Task: estimate the optB88-vdW result for Sc2AsPO8 (I-4m2, No. 119).
Answer: longitudinal speed of sound in a polycrystal 7.999 km/s, transverse speed of sound in a polycrystal 4.275 km/s and elastic Debye temperature 633.7 K

Q: What does DFT (PBE) give for Mg3ZnS3Te (Amm2, No. 38)?
A: The longitudinal speed of sound in a polycrystal is 5.040 km/s, the transverse speed of sound in a polycrystal is 2.531 km/s and the elastic Debye temperature is 290.0 K.

Q: What does DFT (PBE) give for cubic scandium nitride?
A: The longitudinal speed of sound in a polycrystal is 9.753 km/s, the transverse speed of sound in a polycrystal is 6.033 km/s and the elastic Debye temperature is 878.2 K.
Measurements on ScN (Fm-3m) find a Debye temperature of 721 K.

Q: What does optB88-vdW give for Pb2SeSO6 (Pm, No. 6)?
A: The longitudinal speed of sound in a polycrystal is 3.660 km/s, the transverse speed of sound in a polycrystal is 1.880 km/s and the elastic Debye temperature is 249.8 K.

Q: What does DFT (PBEsol) give for zinc-blende tin carbide?
A: The longitudinal speed of sound in a polycrystal is 6.085 km/s, the transverse speed of sound in a polycrystal is 3.596 km/s and the elastic Debye temperature is 471.2 K.

Q: What does PET-MAD-S 1.6 (machine-learned potential) give for Ge3Sn2SiN8 (C2, No. 5)?
A: The longitudinal speed of sound in a polycrystal is 7.219 km/s, the transverse speed of sound in a polycrystal is 3.912 km/s and the elastic Debye temperature is 565.8 K.

Q: What does MACE-MPA-0 (machine-learned potential) give for cubic aluminum antimonide?
A: The longitudinal speed of sound in a polycrystal is 4.590 km/s, the transverse speed of sound in a polycrystal is 2.461 km/s and the elastic Debye temperature is 263.6 K.
In the lab, it shows a longitudinal speed of sound of 4.85 km/s (298 K), a transverse speed of sound of 2.84 km/s and a Debye temperature of 292 K (referred to 0 K).

Q: What does GFN1-xTB (tight binding) give for Al4As3P (P-43m, No. 215)?
A: The longitudinal speed of sound in a polycrystal is 5.579 km/s, the transverse speed of sound in a polycrystal is 2.948 km/s and the elastic Debye temperature is 352.5 K.

Task: estimate the DFT (PBE) result for rock-salt strontium telluride.
Answer: longitudinal speed of sound in a polycrystal 3.711 km/s, transverse speed of sound in a polycrystal 2.188 km/s and elastic Debye temperature 215.3 K

Task: estimate the SevenNet-l3i5 (machine-learned potential) result for In3PSbAs (Pmm2, No. 25).
Answer: longitudinal speed of sound in a polycrystal 3.752 km/s, transverse speed of sound in a polycrystal 2.014 km/s and elastic Debye temperature 213.9 K

Q: What does r2SCAN+rVV10 give for In6SbAs2P3 (P31m)?
A: The longitudinal speed of sound in a polycrystal is 4.372 km/s, the transverse speed of sound in a polycrystal is 2.353 km/s and the elastic Debye temperature is 258.3 K.

Q: What does DFT (PBE) give for Cr3Si-type Nb3Si?
A: The longitudinal speed of sound in a polycrystal is 6.086 km/s, the transverse speed of sound in a polycrystal is 3.166 km/s and the elastic Debye temperature is 412.8 K.
In experiments on Nb3Si (Pm-3n), the Debye temperature is 310 K (A15).

Q: What does MACE-MPA-0+D3(BJ) (machine-learned potential) give for Sn3SiGe2N8 (Pm, No. 6)?
A: The longitudinal speed of sound in a polycrystal is 6.288 km/s, the transverse speed of sound in a polycrystal is 2.803 km/s and the elastic Debye temperature is 388.7 K.

Q: What does PBE+D3 give for zinc-blende gallium arsenide?
A: The longitudinal speed of sound in a polycrystal is 4.922 km/s, the transverse speed of sound in a polycrystal is 2.865 km/s and the elastic Debye temperature is 329.7 K.
When it is measured, the longitudinal speed of sound is 5150 m/s, the transverse speed of sound is 3.35 km/s (single crystal, 300 K, piezoelectrically active shear mode) and the Debye temperature is 344 K (0 K).

Task: estimate the MEAM (force field) result for manganese (Mn) (Fm-3m, No. 225).
Answer: longitudinal speed of sound in a polycrystal 5.094 km/s, transverse speed of sound in a polycrystal 2.333 km/s and elastic Debye temperature 337.1 K
In experiments on Mn (A12, I-43m), the longitudinal speed of sound is 5560 m/s, or 5.56 km/s and the transverse speed of sound is 3.28 km/s. In experiments on Mn (I-43m), the Debye temperature is 410 K (calorimetric, low-temperature limit).

Task: estimate the RPBE result for zinc-blende InSb (F-43m) (remark: doubtful: the k-mesh, or the interpolation on it, may be too coarse).
Answer: longitudinal speed of sound in a polycrystal 3.240 km/s, transverse speed of sound in a polycrystal 1.686 km/s and elastic Debye temperature 166.7 K
In experiments on InSb (F-43m), the longitudinal speed of sound is 3.7 km/s, the transverse speed of sound is 1.91 km/s (293 K) and the Debye temperature is 204 K (sphalerite, 300 K).

Task: estimate the DFT (PBE) result for Na4Ag2SbAs (Amm2).
Answer: longitudinal speed of sound in a polycrystal 3.320 km/s, transverse speed of sound in a polycrystal 1.872 km/s and elastic Debye temperature 211.5 K

Q: What does PET-OMAD-S (machine-learned potential) give for In2Ga4Al6As3P9 (P1, No. 1)?
A: The longitudinal speed of sound in a polycrystal is 5.774 km/s, the transverse speed of sound in a polycrystal is 3.191 km/s and the elastic Debye temperature is 379.4 K.

Q: What does MACE-MPA-0 (machine-learned potential) give for D03 Mg3Pr (remark: not the ground state)?
A: The longitudinal speed of sound in a polycrystal is 4.588 km/s, the transverse speed of sound in a polycrystal is 2.741 km/s and the elastic Debye temperature is 307.2 K.

Q: What does MACE-MPA-0 (machine-learned potential) give for scandium (Sc) (Fm-3m, No. 225)?
A: The longitudinal speed of sound in a polycrystal is 5.273 km/s, the transverse speed of sound in a polycrystal is 2.941 km/s and the elastic Debye temperature is 334.6 K.
Measurements on Sc (P63/mmc) find a longitudinal speed of sound of 5.57 km/s and a transverse speed of sound of 3.07 km/s (polycrystal, transducer transit time). Measurements on Sc (α, hcp, P63/mmc) find a Debye temperature of 345.3 K (at 0 K).

Q: What does DFT (PBE) give for yttrium platinum antimonide (YPtSb) (F-43m, No. 216)?
A: The longitudinal speed of sound in a polycrystal is 4.131 km/s, the transverse speed of sound in a polycrystal is 2.249 km/s and the elastic Debye temperature is 258.3 K.
Experiment gives it a longitudinal speed of sound of 4.409 km/s (polycrystal, 92.4% dense, ultrasonic pulse echo), a transverse speed of sound of 2.512 km/s (polycrystal, 92.4% dense, ultrasonic pulse echo) and a Debye temperature of 283 K (polycrystal, 92.4% dense, from elastic constants, from ultrasonic pulse-echo speeds of sound).

Q: What does GFN1-xTB (tight binding) give for Al2Ga4P2As3Sb (Cm, No. 8)?
A: The longitudinal speed of sound in a polycrystal is 4.827 km/s, the transverse speed of sound in a polycrystal is 2.582 km/s and the elastic Debye temperature is 300.1 K.

Q: What does MACE-MPA-0 (machine-learned potential) give for Sn3SiGe8 (P31m, No. 157)?
A: The longitudinal speed of sound in a polycrystal is 4.494 km/s, the transverse speed of sound in a polycrystal is 2.464 km/s and the elastic Debye temperature is 276.3 K.

Task: estimate the DFT (PBEsol) result for hafnium zirconium nitride (HfZr3N4) (Pm-3m, No. 221).
Answer: longitudinal speed of sound in a polycrystal 7.396 km/s, transverse speed of sound in a polycrystal 4.269 km/s and elastic Debye temperature 621.7 K